- Lu2ZrO5 (space group Cmcm): HSE06 calculated band gap 5.77 eV
- palladium diselenide (PdSe₂), slab model of the (112̄0) surface, approximately 8 Å thick, with Pt on the outermost Pd sites: HISS calculated band gap 0.00 eV
- Pd3Ni3Ge2Si (space group P-62m), (10-10) surface, 10.7 Å film: HSE06 calculated band gap 0.00 eV
- rhombohedral potassium tantalate (KTaO₃) (space group No. 148), (112̄0) facet, slab thickness = 5.4 Å: r2SCAN calculated band gap 4.82 eV; vs experimental value: bulk KTaO3 (Pm-3m): band gap = 3.6 eV (powder, diffuse reflectance absorption spectroscopy)
- rhombohedral Y₂CI₂ (space group No. 166): TPSSh calculated band gap 1.04 eV
- monoclinic Li₄Sr₄As₃P (space group No. 6): evGW@r2SCAN calculated band gap 2.08 eV
- rhombohedral CaZnAsH (space group No. 166), (112̄0) facet, slab thickness = 4.1 Å: HISS calculated band gap 2.97 eV
- Ni2SnSb (space group P-6m2): HSE12s calculated band gap 0.00 eV
- hexagonal AlTiSiN (space group No. 186), (101̄0) facet, slab thickness = 12.3 Å: HSE06 (remark: doubtful: a label or description may not fit the structure that was computed) calculated band gap 0.00 eV
- hexagonal FeNi₂ (space group No. 189), (101̄0) facet, slab thickness = 5.9 Å: HSE12 calculated band gap 0.00 eV
- monoclinic PdAg₂F₅ (space group No. 15), (100) facet, slab thickness = 10.0 Å: BLYP calculated band gap 0.00 eV
- triclinic Ca₄MnCoTa₂O₁₂ (space group No. 2): LDA calculated band gap 0.00 eV
- monoclinic RbO₂F₂ (space group No. 12): HSEsol calculated band gap 0.00 eV
- tetragonal RuIrCu (space group No. 129): PBEsol+DMFT calculated band gap 0.00 eV
- In6Ga6As11P (space group Amm2): HSE06 calculated band gap 0.88 eV
- orthorhombic HCdOF (space group No. 31): r2SCAN calculated band gap 2.55 eV